* lithium tellurite [Cc, monoclinic]: MACE-MPA-0 (machine-learned potential) VRH shear modulus G 24.71 GPa, polycrystalline Young's modulus (Hill) 63.52 GPa, Poisson's ratio (Voigt–Reuss–Hill average) 0.285, longitudinal wave velocity of the polycrystalline aggregate 4.510 km/s, polycrystalline shear wave velocity 2.472 km/s, elastic Debye temperature θ_D 349.2 K
* InGa5As2Sb4 [P3m1, trigonal]: PET-MAD-S 1.6 (machine-learned potential) VRH shear modulus G 30.68 GPa, polycrystalline Young's modulus (Hill) 76.91 GPa, elastic stiffness c11 97.07 GPa, elastic stiffness c12 31.66 GPa, elastic stiffness c13 25.56 GPa, elastic stiffness c33 108.4 GPa
* titanium dioxide [P42/mnm, tetragonal], on the lattice of ZrO2: DFT (PBEsol) VRH shear modulus G 55.40 GPa, polycrystalline Young's modulus (Hill) 121.1 GPa, elastic stiffness c11 90.06 GPa, elastic stiffness c12 -16.59 GPa, elastic stiffness c13 66.03 GPa [expt.: unstrained TiO2 (rutile, P42/mnm): shear modulus 112.04 GPa (single crystal, 298 K, Hill average from single-crystal constants, ultrasonic pulse), Young's modulus 283 GPa (ceramic)]
* MnTi2SnO6 [R3, rhombohedral]: SevenNet-0 (machine-learned potential) VRH shear modulus G 40.65 GPa, polycrystalline Young's modulus (Hill) 109.6 GPa, elastic stiffness c11 223.4 GPa, elastic stiffness c12 118.8 GPa, elastic stiffness c13 77.82 GPa, elastic stiffness c33 137.5 GPa
* NiAuZn2Ge2 [R3m, rhombohedral]: PET-OMat-S (machine-learned potential) VRH shear modulus G 18.39 GPa, polycrystalline Young's modulus (Hill) 51.72 GPa, elastic stiffness c11 116.2 GPa, elastic stiffness c12 77.30 GPa, elastic stiffness c13 78.96 GPa, elastic stiffness c33 122.8 GPa
* indium monosulfide [C2/m, monoclinic]: PBE+D3(BJ) VRH shear modulus G 19.64 GPa, polycrystalline Young's modulus (Hill) 49.79 GPa, Poisson's ratio (Voigt–Reuss–Hill average) 0.268
* FePtNi [Imm2, orthorhombic]: MACE-MPA-0 (machine-learned potential) VRH shear modulus G 86.58 GPa, polycrystalline Young's modulus (Hill) 229.0 GPa, Poisson's ratio (Voigt–Reuss–Hill average) 0.322, longitudinal wave velocity of the polycrystalline aggregate 5.020 km/s, polycrystalline shear wave velocity 2.571 km/s, elastic Debye temperature θ_D 363.9 K
* bismuth telluride [R-3m, rhombohedral]: PBE+D3(BJ) VRH shear modulus G 23.49 GPa, polycrystalline Young's modulus (Hill) 58.52 GPa, elastic stiffness c11 75.12 GPa, elastic stiffness c12 18.26 GPa, elastic stiffness c13 27.67 GPa [expt.: shear modulus 18 GPa (polycrystal, 300 K, resonant ultrasound), Young's modulus 47 GPa (polycrystal, 300 K, resonant ultrasound), C11 68.47 GPa (single crystal, 300 K, sound velocity), C12 21.8 GPa (280 K, ultrasound), C13 27.04 GPa (single crystal, 300 K)]
* Ni2Cu3Al5 [P4/mmm, tetragonal]: SevenNet-l3i5 (machine-learned potential) (remark: doubtful: it relaxed to a cell whose proportions differ from the given one's by over 8%) VRH shear modulus G 31.58 GPa, polycrystalline Young's modulus (Hill) 88.01 GPa, elastic stiffness c11 178.1 GPa, elastic stiffness c12 125.4 GPa, elastic stiffness c13 127.0 GPa, elastic stiffness c33 140.8 GPa
* MgZn4Te5 [R3m, rhombohedral]: MACE-MPA-0+D3(BJ) (machine-learned potential) VRH shear modulus G 17.62 GPa, polycrystalline Young's modulus (Hill) 47.30 GPa, elastic stiffness c11 79.32 GPa, elastic stiffness c12 37.36 GPa, elastic stiffness c13 32.23 GPa, elastic stiffness c33 87.44 GPa
* HfO2 [Pca21]: DFT (PBEsol) VRH shear modulus G 118.9 GPa, polycrystalline Young's modulus (Hill) 304.4 GPa [expt.: HfO2 (P21/c): shear modulus 109.2 GPa (powder, sonic resonance at room temperature); HfO2 (monoclinic, P21/c): Young's modulus 240 GPa (298 K)]
* InGa2Al3As6 [P31m]: r2SCAN meta-GGA VRH shear modulus G 41.68 GPa, polycrystalline Young's modulus (Hill) 104.7 GPa, elastic stiffness c11 132.9 GPa, elastic stiffness c12 48.09 GPa, elastic stiffness c13 32.05 GPa